crystal  symmetry  system  experiment  theory  remark  net magnetic moment μ [μB per atom]
Mg₃Co₂Ga  No. 227  -  -  DFT-PBE  -  0.00
chromium(II,III) fluoride  No. 15  -  -  WC  -  1.00
LaFe2SbO6  R32  -  -  DFT-PBE  not the ground state; doubtful  0.65
CoCu₂Al  No. 99  -  -  DFT-PBE  -  0.09
MnFePd₃Ni₃  No. 115  biaxial ε∥ = -1.6%, (100) plane  -  DFT-PBEsol  -  1.20
WReSe₄  No. 187  -  -  PBE+D3(BJ)  -  0.06
MgCd₂CoO₄  No. 8  -  -  HSEsol  -  0.00
Cr₂Mn₂Sb₂O₉  No. 165  -  -  DFT-r2SCAN  -  0.94
GdYGe₂  No. 38  biaxial ε∥ = +0.5%, (100) plane  -  DFT-PBEsol  -  1.79
double perovskite Ba₂LaIrO₆  No. 148  biaxial ε∥ = +2.4%, (0001) plane  -  DFT-HSE06  -  0.20
Fe₅Co₃Pt₂  No. 123  biaxial ε∥ = -1%, (001) plane  -  DFT-PBEsol  -  1.95
FeCo₂  No. 187  biaxial ε∥ = +2.4%, (0001) plane  -  DFT (LDA)  -  1.54
NiClI  -  atomically thin sheet  -  DFT-PBEsol  -  0.66
EuHfP₂  No. 166  at 1.5 gigapascals  -  DFT-PBEsol  -  1.67
PtNi2  I4/mmm  -  -  DFT (LDA)  -  0.54
Mg₄VN₄  No. 215  (110) biaxial strain, ε∥ = +2.4%, ε⊥ = 0  -  LAK  -  0.11
K₄NiBi₂  No. 20  -  -  DFT-PBE  -  0.00
Pb₂BiVO₆  No. 123  at 3 gigapascals  -  DFT-r2SCAN  not the ground state  0.11
Cs₂Rb₃Fe₃O₆  No. 122  -  -  PBE+U  -  0.21
HfTiV₂O₈  No. 3  -  -  AM05  -  0.17
chromium sulfide bromide  No. 59  at 2 gigapascals  CrSBr (orthorhombic layered van der Waals, Pmmn) at ambient pressure: saturation moment per atom = 0.9167 μB (single crystal, in a saturating field, magnetization)  DFT (LDA)  -  1.00
FeCoNi  No. 107  -  Fe0.3333Co0.3333Ni0.3333 (alloy, Fm-3m): saturation moment per atom = 1.7 μB (5 K, SQUID magnetometry)  DFT-PBEsol  -  1.63
RuCo₅  No. 38  biaxial ε∥ = -1.5%, (100) plane  -  DFT-PBEsol  -  1.09
MnPt₅Ni₆  No. 123  -  -  WC  -  0.71